Computed values

LaCuOS in P4/nmm
functional: AM05
calculated band gap Eg: 1.63 eV
observed: band gap 3.14 eV (tetragonal layered LaCuOS-type, powder, optical absorption edge)

Cd6Se5Te in Cm
functional: MACE-MPA-0 (machine-learned potential)
B0: 38 GPa

Sn2S2SeTe in P3m1
functional: HSE
calculated band gap Eg: 0.00 eV

Pb2CdSn3Te6 (lead cadmium tin telluride) in P4/mmm
functional: MACE-MPA-0 (machine-learned potential)
volume: 33.1 Å³/atom

FeAg intermetallic in R-3m
functional: GGA-PBE
volume: 15.1 Å³/atom

MgCuP in Pnma, +1.8% shear strain between [001] and [010]
functional: mBJ
calculated direct gap Eg,dir: 1.227 eV

HgZnSn2O6 (mercury zinc tin oxide) in R3, +1.2% (0001) biaxial strain
functional: HSE06@PBE
calculated direct gap Eg,dir: 1.980 eV

Ti3Pt3Ga2B (titanium platinum gallium boride) in Amm2
functional: r²SCAN
remark: doubtful: it includes the strain energy of another functional's geometry
formation enthalpy: -0.62 eV per atom

TiPtSe4 (titanium platinum selenide) in P-3m1, -2% (0001) biaxial strain
functional: rev-vdW-DF2
DOS near EF (about ±0.2 eV): 0.284 states/eV per atom
E_strained − E_unstrained: 7.611 meV per atom
average in-plane stress (tensile positive): -2.806 GPa

gallium niobate in Cmmm
functional: GGA-PBE
electron effective mass: 0.61 mₑ

ScAlN2 (scandium aluminum nitride) in R-3m
functional: GGA-PBE
G_Hill: 154.4 GPa
VRH-averaged elastic modulus E: 374.9 GPa
c11: 445.2 GPa
c12: 122.4 GPa
c13: 81.08 GPa

MoZrN2 (molybdenum zirconium nitride) in P4/mmm
functional: GGA-PBEsol
B0: 306 GPa

MgZnSn2O6 (magnesium zinc tin oxide) in R3, +0.75% (0001) biaxial strain
functional: GGA-PBEsol
volume: 11.5 Å³/atom

vanadium monosulfide in Cmcm
functional: r²SCAN
remark: doubtful: a missing or small moment may come from starting with too little spin, or none
volume: 13.2 Å³/atom
observed: VS (P63/mmc): volume 14.21 Å³/atom (diffraction)

AsSbSTe2, atomically thin sheet, isotropic in-plane strain of -1%
functional: MACE-MPA-0 (machine-learned potential)
E_strained − E_unstrained: 1.484 meV per atom
average in-plane stress (tensile positive): -0.830 N/m

Be3CaO4 (beryllium calcium oxide) in I-42m
functional: r²SCAN+rVV10
remark: doubtful
hole effective mass (harmonic mean over directions): 4.535 mₑ

Sr2Cu3O4Cl2 in I4/mmm, lattice parameters set to Sr2Cu3O4Br2 values
functional: GGA-PBEsol
average nearest-neighbor distance ⟨dNN⟩: 2.274 Å
mean distance between the chlorine site and the 6 closest atoms: 3.198 Å

BaBiO2Cl in Cmcm, -2% (001) biaxial strain
functional: LDA
volume: 19.8 Å³/atom

SbFeO3 in R3c, AFM, alternating (0001) planes
functional: LDA
volume: 11.5 Å³/atom

NaMgSb (sodium magnesium antimonide) in P4/nmm, -2.4% (001) biaxial strain
functional: MS2
volume: 26.2 Å³/atom
observed: unstrained NaMgSb (P4/nmm): volume 27.57 Å³/atom (diffraction)

ZrCS in C2/m
functional: PET-OMat-S (machine-learned potential)
volume: 15.0 Å³/atom

AuAlNCl in R3m, lattice parameters set to AgAlNCl values
functional: vdW-DF-cx
DOS near EF (about ±0.2 eV): 0.533 states/eV per atom

InGaAl5As7 (indium gallium aluminum arsenide) in Cm, [010] axis strained uniaxially by +2%
functional: GFN1-xTB (tight binding)
E_strained − E_unstrained: 1.708 meV per atom
applied uniaxial stress (σ > 0 for tension): 1.181 GPa

BaFe2HfO6 (barium iron hafnium oxide) in R3, -3.6% (0001) biaxial strain
functional: GGA-PBEsol
remark: doubtful
calculated direct gap Eg,dir: 0.751 eV

NbSTe in P-3m1
functional: PBE+D3(BJ)
volume: 21.8 Å³/atom

Li2AgGe (lithium silver germanide) in R-3m
functional: GGA-PBE
lattice constant a: 4.480 Å
cell length c: 43.09 Å
mass per unit volume: 5.171 g/cm3
average nearest-neighbor distance ⟨dNN⟩: 2.645 Å
minimum first-shell coordination distance d_min of Li: 2.647 Å
longest center-to-vertex distance in the Li coordination polyhedron: 3.285 Å
observed: a = 4.442, c = 42.71 Å (150 K, diffraction)

AlBN2 in P3m1, -1.5% (0001) biaxial strain
functional: GGA-PBE
lattice constant a: 2.817 Å
cell length c: 9.431 Å
mass per unit volume: 3.372 g/cm3
average nearest-neighbor distance ⟨dNN⟩: 1.657 Å
minimum first-shell coordination distance d_min of N: 1.524 Å
longest center-to-vertex distance in the N coordination polyhedron: 1.901 Å

Ba2Mn5Ge3O18 in P-6
functional: r²SCAN
maximum local spin moment: 3.040 μ_B

wurtzite CdSe in P63mc, started as wurtzite
functional: r²SCAN
lattice constant a: 4.343 Å
cell length c: 7.084 Å
mass per unit volume: 5.492 g/cm3
average nearest-neighbor distance ⟨dNN⟩: 2.657 Å
closest interatomic contact involving cadmium: 2.657 Å
observed: a = 4.3, c = 7.02 Å (hexagonal, single crystal), density 5.655 g/cm³ (hexagonal, single crystal, 298 K)

InFe2GaO6 in P-3m1
functional: GGA-PBE
volume: 11.4 Å³/atom

In3Se2S, atomically thin sheet, isotropic in-plane strain of +0.5%
functional: PBEsol+D3(BJ)
remark: doubtful
E_vac − E_CBM: 4.51 eV

Fe6CoPt intermetallic in P4/mmm, -0.5% (001) biaxial strain
functional: EAM (force field)
volume: 11.5 Å³/atom